Computed values

Crystal  Symmetry  System  Functional  Remark  Result  lab value
trigonal InGa3S4  P3m1, No. 156  on the lattice of InGa3Se4  DFT-LDA  -  electron effective mass 0.14 mₑ  -
body-centered cubic Na  -  -  GGA-PBE  -  density of states N(E) averaged over approximately E_F ± 0.2 eV 0.457 states/eV per atom; avg. Fermi velocity v_F 10.87 10⁵ m/s; G_VRH 2.73 GPa; polycrystalline Young's modulus (Hill) 7.32 GPa; elastic tensor component C11 8.60 GPa; elastic tensor component C12 7.26 GPa  shear modulus 2.53 GPa (bcc, 298 K), Young's modulus 6.8 GPa (bcc), C11 7.3 GPa (300 K), C12 6.22 GPa (single crystal, 299 K, low reliability)
rhombohedral ZnSiO3  R32, No. 155  -  SevenNet-0 (machine-learned potential)  -  volume 9 A^3/atom  ZnSiO3 (C2/c): volume 11.05 Å³/atom (diffraction)
Cu2CdTiTe4  I-42m  -0.5% uniaxial strain along [110]  GGA-PBE  -  strain energy 0.101 meV atom⁻¹; uniaxial tensile stress (negative in compression) -0.199 GPa  -
monoclinic Sc7AlN8  C2/m, No. 12  +1.5% uniaxial strain along [010], other dimensions held  GGA-PBEsol  -  strain energy 3.288 meV atom⁻¹; uniaxial tensile stress (negative in compression) 6.388 GPa  -
trigonal Sc2Ge2Se5  P-3m1, No. 164  -  DFT-LDA  -  calculated VBM–CBM gap 0.7 eV  -
triclinic La2MnSiO6  P-1, No. 2  -  GGA-PBE  not the ground state; doubtful  directional harmonic mean hole mass ⟨1/m_h*⟩⁻¹ 1.738 mₑ  -
Mn2Ta2O7  Fd-3m  +1.6% biaxial strain in the (001) plane, other dimensions held  GGA-PBE  not the ground state  magnetic moment per atom 0.9 Bohr magnetons per atom  -
orthorhombic TiSi  Cmmm, No. 65  started as Amm2  DFT-LDA  -  volume 14 A^3/atom  -
tetragonal LuNbO4  P-4m2, No. 115  -  HSE  -  calculated lowest direct bandgap 3.481 eV  -
tetragonal InAlP2  P-4m2, No. 115  -0.5% uniaxial strain along [110]  MS2  -  strain energy 0.142 meV atom⁻¹; uniaxial tensile stress (negative in compression) -0.358 GPa  -
hexagonal Hf3Ti2Ga3  P6_3/mcm, No. 193  -1.2% biaxial strain in the (0001) plane  r²SCAN  -  lattice parameter a 7.728 Å; unit cell dimension c 5.474 Å; mass density 9.858 g/cm^3; nearest-neighbor distance averaged over all atoms 2.704 Å; shortest Ti–neighbor distance in the first coordination shell 2.730 Å; first-shell Ti bond distance (max.) 2.737 Å  -
tetragonal NbTaC2  P4/mmm, No. 123  -  MACE-MPA-0 (machine-learned potential)  -  elastic tensor component C44 165.3 GPa; ν_H 0.268; aggregate compressional wave velocity V_P 7.577 km s⁻¹; transverse elastic wave velocity in the polycrystal 4.268 km s⁻¹; Debye temperature from elastic constants 629.8 K  -
orthorhombic NbMo2ReS8  Imm2, No. 44  -  PET-MAD-S 1.6+D3(BJ) (machine-learned potential)  -  volume 18 A^3/atom  -
Ge2SeTe  -  sheet, +2% uniaxial strain in its plane, at right angles to a shortest lattice vector, other dimensions held  DFT-LDA  -  calculated lowest direct bandgap 0.758 eV  -
MgCdZnO3  P3m1  +1.5% uniaxial strain along [0001]  PET-OMAD-S (machine-learned potential)  -  strain energy 1.549 meV atom⁻¹; uniaxial tensile stress (negative in compression) 2.543 GPa  -
trigonal Ga2PSb  P3m1, No. 156  -1% biaxial strain in the (0001) plane  SevenNet-0 (machine-learned potential)  -  strain energy 1.334 meV atom⁻¹; average in-plane stress (σ_xx + σ_yy)/2 (tensile > 0) -0.874 GPa  -
orthorhombic PHF2  P2_12_12_1, No. 19  -1% biaxial strain in the (001) plane  rev-vdW-DF2  doubtful  directional harmonic mean hole mass ⟨1/m_h*⟩⁻¹ 1.478 mₑ  -
B3 ZnO  -  -3% uniaxial strain along [111]  Tersoff (force field)  without LO-TO splitting  highest phonon wavenumber at q = 0 (without LO–TO splitting) 665 cm-1  unstrained ZnO (P63mc): highest zone-centre phonon 551.7 cm⁻¹ (single crystal, 10 K, inelastic neutron scattering)
orthorhombic SnGeSi2Se8  Pmmm, No. 47  -  MACE-MPA-0 (machine-learned potential)  -  formation enthalpy 0.0 eV/atom  -
orthorhombic HfTa2NbO8  Imm2, No. 44  -3% uniaxial strain along [010], other dimensions held  GGA-PBE  -  density of states N(E) averaged over approximately E_F ± 0.4 eV 0.365 states/eV per atom; strain energy 16.57 meV atom⁻¹; uniaxial tensile stress (negative in compression) -14.30 GPa  -
Ga3SbAs2  I-4m2  -  GGA-PBE  -  mass density 5.155 g/cm^3; nearest-neighbor distance averaged over all atoms 2.540 Å; lattice parameter a 4.183 Å; unit cell dimension c 17.70 Å; mean Sb-site bond distance (CN = 4) 2.642 Å  -
trigonal Ga2AlP2As  P3m1, No. 156  -  optB88-vdW  -  volume 22 A^3/atom  -
rhombohedral BiSbSTe2  R3m, No. 160  -  GGA-PBEsol  -  volume 28 A^3/atom  -
tetragonal Pt2ZnAg  P4/mmm, No. 123  -3% biaxial strain in the (001) plane, other dimensions held  GGA-PBE  without LO-TO splitting  highest phonon wavenumber at q = 0 (without LO–TO splitting) 238 cm-1  -
rhombohedral BiAlO3  -  +1% biaxial strain in the (0001) plane  r²SCAN  -  volume 11 A^3/atom  -
trigonal La2Y2Al2O9  P3m1, No. 156  -  GGA-PBE  -  electron effective mass 0.67 mₑ  -
trigonal Cu2ZrP2  P-3m1, No. 164  -  GGA-PBEsol  -  lattice parameter a 3.781 Å; unit cell dimension c 6.096 Å; mass density 6.166 g/cm^3; nearest-neighbor distance averaged over all atoms 2.356 Å; shortest Zr–neighbor distance in the first coordination shell 2.667 Å; first-shell Zr bond distance (max.) 2.667 Å  -
Hf2MoTiO8  P-42m  -  r²SCAN  doubtful: it includes the strain energy of another functional's geometry  formation enthalpy -3.2 eV/atom  -
NaLi2F3  I4/mmm  +1% uniaxial strain along [001]  GGA-PBE  -  electron effective mass 0.73 mₑ  -
CuZr  Cmcm  -  GGA-PBEsol  -  formation enthalpy -0.1 eV/atom  -
tetragonal Si2C3  I-4m2, No. 119  -  HSE  -  calculated lowest direct bandgap 2.559 eV  -